Calculated properties

## Ag2CaGe2 (No. 69)
DFT (r2SCAN) results
mean atomic volume: 20 Å3/atom
measured: Ag2CaGe2 (I4/mmm): volume = 20.49 Å³/atom (diffraction)

## ordered Sr0.5Ca0.5Ga (No. 38)
DFT-PBEsol results
mean atomic volume: 27 Å3/atom